Q: What does PET-OMAD-S (machine-learned potential) give for aluminium [I4<sub>1</sub>/amd, no. 141]?
A: The volume per atom is 18.8 Å³/atom.
In the lab, Al (Fm-3m) shows a volume of 16.60 Å³/atom (diffraction).

Task: estimate the DFT-PBE result for HfTaTi<sub>2</sub>Si<sub>4</sub> [Pmmm, no. 47] (-1% biaxial strain in the (001) plane).
Answer: volume per atom 15.6 Å³/atom

Task: estimate the DFT-PBE result for hafnium germanate [I-4m2, no. 119].
Answer: volume per atom 12.9 Å³/atom
Experimentally, HfGeO4 (I41/a) has a volume of 10.34 Å³/atom (diffraction).

Task: estimate the DFT-PBEsol result for Ta2Nb2As4SbP3 [Cm] (-1% biaxial strain in the (010) plane).
Answer: volume per atom 17.3 Å³/atom

Q: What does PET-OMAD-S (machine-learned potential) give for TiHfSr<sub>2</sub>O<sub>6</sub> [P4/mmm, no. 123] (at 3 GPa)?
A: The volume per atom is 12.6 Å³/atom.

Q: What does PBE+D3(BJ) give for Mo2V2S5Se3 [P3m1] (+0.8% uniaxial strain along [1-100])?
A: The volume per atom is 17.9 Å³/atom.

Task: estimate the DFT-r2SCAN result for Rh<sub>3</sub>Hf [Pm-3m, no. 221].
Answer: volume per atom 15.0 Å³/atom
Measurements on it find a volume of 14.96 Å³/atom (diffraction).

Task: estimate the DFT-PBE result for Al<sub>4</sub>Pt<sub>2</sub>W<sub>3</sub> [C222, no. 21].
Answer: volume per atom 15.4 Å³/atom